Computed values

At the r²SCAN level, Mo1 Te2 in No. 190 shows a cell volume per atom of 28.6 Å³/atom. Experimentally, Mo1 Te2 (P63/mmc) has a volume of 24.96 Å³/atom (diffraction).
According to r2SCAN+rVV10, Al1 Cs1 N5 Si2 W1(001) surface in No. 1 has a surface formation energy of 0.10 J m-2.
According to r2SCANh, Ac1 Mg4 N12 Na1 Zn12 in No. 1 has a calculated density of 5.95 g/cm^3 and an energy above the convex hull of competing phases of 56 meV per atom.
At the r2SCAN+rVV10 level, Ge2 Sc2 Te5 in No. 164 shows a compression modulus of 36 GPa.
According to r2SCAN+rVV10, Cs8 F1 H7 S4 Se3 in No. 6 has a calculated density of 3.88 g/cm^3, an energy above the convex hull of competing phases of 30 meV per atom and an atomisation energy per atom of 2.99 eV atom⁻¹.
According to HSE, PdZnAl4As4 in I-4 has a theoretical smallest direct gap of 1.48 eV.
At the r²SCAN level, TlBeAlO4 in Pnma shows a cell volume per atom of 10.4 Å³/atom.
At the r2SCAN, from the Fermi surface level, CsCl-type ScRh shows a mean plasma energy ħω_p of 4.55 eV.
According to r2SCAN+U, Ca8 Mn1 Nb1 O39 Ta10 Tl4 in No. 1 has a cell volume per atom of 14.2 Å³/atom.
At the r²SCAN level, Cl1 Cr1 Tb8 Te13 in No. 36 (remark: 4f moments left out; the magnetic order is undecided) shows a total magnetic moment per atom of 0.13 μB per atom.
According to r2SCANh, In1 Na5 Te3 in No. 14 has a total magnetic moment per atom of 0.00 μB per atom.
At the r²SCAN level, Al1 Ca1 N3 Si1(100) surface in No. 9 (remark: may be polar) shows a surface formation energy of 2.06 J m-2.
According to r²SCAN, Sr2GaTaO6 in I4/m has a calculated density of 7.07 g/cm^3, an energy above the convex hull of competing phases of -35 meV per atom and an atomisation energy per atom of 6.19 eV atom⁻¹.
According to r2SCAN+rVV10, C1 O3 Ra1 in No. 57 has a calculated density of 5.84 g/cm^3, an energy above the convex hull of competing phases of 23 meV per atom and an atomisation energy per atom of 5.96 eV atom⁻¹.
According to r²SCAN, Zr2Ge in I4/mcm has a calculated density of 7.05 g/cm^3, an energy above the convex hull of competing phases of -25 meV per atom, an atomisation energy per atom of 5.89 eV atom⁻¹ and a D(E_F) of 0.45 per eV per atom.
According to r²SCAN, Ca3As2 in Fddd (no spin) has a cell volume per atom of 34.5 Å³/atom.